{"formula": "cubic CaMgCo4", "sg": "F-43m, cubic", "xc": "r2SCAN", "N(E) within ~0.2 eV of EF [states/eV per atom]": 0.725, "spin polarization around the Fermi energy [%]": -70.18, "maximum local spin moment [μB]": 1.779}
{"formula": "SrGaTaO5", "sg": "C2/c", "case": "+1.5% uniaxial strain along [010]", "xc": "r2SCAN", "electron effective mass [m₀]": 0.70}
{"formula": "tetragonal Ba2IrO4", "sg": "I4/mmm, tetragonal", "case": "(001) biaxial strain, ε = -1%", "xc": "MS-B86bl", "N(E) within ~0.2 eV of EF [states/eV per atom]": 0.519, "energy difference ΔE with respect to the unstrained lattice [meV/atom]": 2.959, "average in-plane stress (tensile positive) [GPa]": -2.998}
{"formula": "tetragonal Nb5Cr", "sg": "P4/mmm, tetragonal", "xc": "RPA@r²SCAN", "ΔHf [eV atom⁻¹]": 0.05}
{"formula": "trigonal GaAl5P5N", "sg": "P3m1, trigonal", "xc": "revM06", "calculated direct gap Eg,dir [eV]": 2.790}
{"formula": "Ti3Co4Cu", "sg": "R-3m", "xc": "PBEsol", "N(E) within ~0.2 eV of EF [states/eV per atom]": 0.774, "shear modulus (VRH average) [GPa]": 38.42, "isotropic Young's modulus in the Voigt–Reuss–Hill (VRH) scheme [GPa]": 108.5, "second-order elastic constant C11 [GPa]": 304.1, "second-order elastic constant C12 [GPa]": 173.6, "second-order elastic constant C13 [GPa]": 140.3}
{"formula": "gittinsite (CaZrSi2O7)", "xc": "HSE06", "average volume per atom [Å3/atom]": 12.4, "measured": "volume = 12.38 Å³/atom (diffraction)"}
{"formula": "MgLa2CoC", "sg": "P4/mmm", "case": "at 8 GPa", "xc": "PBEsol+DMFT", "max. long-lived d moment (PM state) [μB]": 0.168, "largest instantaneous d-shell moment m_inst [μB]": 1.501, "effective mass enhancement": 1.157}
{"formula": "litharge (PbO)", "case": "uniaxial [110] strain of +1%", "xc": "PBE0-1/3", "calculated direct gap Eg,dir [eV]": 4.514, "measured": "unstrained PbO (P4/nmm): smallest direct gap = 2.84 eV (300 K, optical absorption)"}
{"formula": "trigonal Ti3V3C4", "sg": "P3m1, trigonal", "xc": "PBEsol", "ΔHf [eV atom⁻¹]": -0.58}
{"formula": "hexagonal LiICl2", "sg": "P63/mmc, hexagonal", "case": "under 0.5 GPa", "xc": "TASK", "strong-absorption onset (α = 10 μm⁻¹) [eV]": 4.173, "optical reflectivity at a wavelength of 589 nm [%]": 10.85, "real part of the complex refractive index at 589 nm": 1.983, "Im(ñ) at 589 nm": 0.009, "real part of the complex refractive index at 193 nm": 1.080, "Im(ñ) at 193 nm": 0.483}
{"formula": "rhombohedral Ga3In4As4Sb3", "sg": "R3m, rhombohedral", "xc": "HSE06", "calculated E_gap [eV]": 0.41}